Computed values

## triclinic InGa3Al2P2As4 (P1)
GFN1-xTB (tight binding) results
volume: 23.0 Å3/atom

## hexagonal ZnS (zinc monosulfide) (P6_3mc), biaxial ε_∥ = +2%, (0001) plane
DFT-PBEsol results
volume: 19.8 Å3/atom
lab value: unstrained ZnS (16-layer polytype, P63mc): volume 19.78 Å³/atom (diffraction)